| formula | symmetry | system | experimental value | method | atomic volume [Å³ per atom] |
|---|---|---|---|---|---|
| LaCo2Ga2B | P4/mmm | - | - | HSE06 | 15 |
| Cs2Rb2Br3I | Cmmm | - | - | AM05 | 48 |
| pyrite-type SnO2 | - | -0.5% uniaxial strain parallel to [111] | unstrained SnO2 (P42/mnm): volume = 11.91 Å³/atom (diffraction) | rigid-ion Morse (force field) | 11 |
| HfSe2 | R-3m | -3% biaxial strain in the (0001) plane | - | HSE06+D3 | 25 |